Simulation summary

We ran hybrid DFT (HSE06) on ZnSb$_2$ (#15) and found that its theoretical band gap is 0.35 eV.
We ran r²SCAN+U on CuMoO2 (R-3m) and found that its theoretical band gap is 2.28 eV.
We ran hybrid DFT (HSE06) on La$_2$Po$_5$O$_{13}$ (#119) and found that its theoretical band gap is 2.54 eV.
When ordered Hg$_{0.5}$Zn$_{0.5}$Te (#122) is calculated with G0W0 with spin-orbit coupling, the theoretical band gap is 0.86 eV.
When BaPdF$_4$ (#140) is calculated with r²SCAN+rVV10, the theoretical band gap is 1.84 eV.
When molybdenum trioxide-II is calculated with hybrid DFT (HSE06), the theoretical band gap is 3.30 eV. As measured, MoO3 (orthorhombic alpha-MoO3, Pnma) has a band gap of 3.2 eV.
We ran hybrid DFT (HSE06) on HfNiSi (Pnma) and found that its theoretical band gap is 0.00 eV.
We ran hybrid DFT (HSE06) on Ta2NbB3O12 (I41/amd) and found that its theoretical band gap is 4.60 eV.
We ran DFT (r2SCAN) on DyCo3B2 (P6/mmm) (remark: 4f levels left out) and found that its theoretical band gap is 0.00 eV.
When Ta2O5 (Pmmn) is calculated with hybrid DFT (HSE06), the theoretical band gap is 3.91 eV. As measured, Ta2O5 (phase not stated) has a band gap of 4.2 eV (300 K).
When AlSi$_2$ON$_3$ (#11) is calculated with DFT (r2SCAN), the theoretical band gap is 4.32 eV. Experiment gives AlSi2ON3 (beta-sialon, P63/m) a band gap of 6.2 eV (ceramic).
When wurtzite-derived cadmium germanium nitride is calculated with DFT (r2SCAN), the theoretical band gap is 1.45 eV.